1. SnS2 (Fd-3m): PBE+D3(BJ) mass per unit volume 4.377 g/cc, mean nearest-neighbor separation 2.581 Å, cell parameter a 10.35 Å, minimum pair distance r_min around Sn sites 2.581 Å [experiment: SnS2 (hexagonal, P-3m1): density 4.5 g/cm³]
2. PbSrTi₂O₆ (lead strontium titanium oxide) (No. 25): optB86b-vdW (remark: doubtful) conduction-band effective mass 0.95 m0
3. ReSTe (R3m): optB88-vdW (remark: without LO-TO splitting) maximum zone-center phonon frequency (no LO-TO splitting) 356 1/cm
4. BaPbNb2O6 (P4/mmm): GGA-PBE (remark: without LO-TO splitting) maximum zone-center phonon frequency (no LO-TO splitting) 599 1/cm
5. MgZnSe₂ (magnesium zinc selenide) (No. 156): GGA-PBE lowest Γ-point phonon frequency excluding acoustic modes (imaginary reported as negative) 51.75 1/cm, relative permittivity εr (electronic contribution, averaged over directions) 5.867
6. platinum monosilicide (PtSi) (No. 198): GGA-PBE V/N 15 A^3/atom [experiment: PtSi (Pnma): volume 14.79 Å³/atom (diffraction)]
7. cubic lanthanum sesquioxide, +2.4% biaxial strain in the (111) plane: r²SCAN lowest Γ-point phonon frequency excluding acoustic modes (imaginary reported as negative) 76.33 1/cm, relative permittivity εr (electronic contribution, averaged over directions) 3.971, directionally averaged long-wavelength refractive index 1.993, Δn (ne − no) 0.017 [experiment: unstrained La2O3 (P-3m1): electronic permittivity 4 (from refractive index squared), refractive index 2.03 (at 589 nm, only one index listed)]
8. Zr₅C₂P₃ (No. 166): MACE-MPA-0 (machine-learned potential) lowest Γ-point phonon frequency excluding acoustic modes (imaginary reported as negative) 88.78 1/cm
9. rutile titanium(IV) oxide, at 2.5 GPa: GGA-PBEsol V/N 10 A^3/atom [experiment: TiO2 (P42/mnm) at ambient pressure: volume 10.41 Å³/atom (diffraction)]
10. Zr₂TaNb₂N₅ (zirconium tantalum niobium nitride) (No. 44), +2% uniaxial strain along [100]: r²SCAN DOS near EF (about ±0.2 eV) 0.370 states/eV per atom, σ (uniaxial, tension positive) 6.094 GPa
11. Al₄Ga₄N₇As (No. 6), +0.8% uniaxial strain along [100]: GGA-PBE cell parameter a 5.735 Å, lattice parameter b 3.237 Å, length of lattice vector c 10.95 Å, mass per unit volume 4.639 g/cc, mean nearest-neighbor separation 1.962 Å, shortest N–neighbor distance in the first coordination shell 1.866 Å
12. GaB5N3Sb3 (C2): PBE+D3(BJ) V/N 18 A^3/atom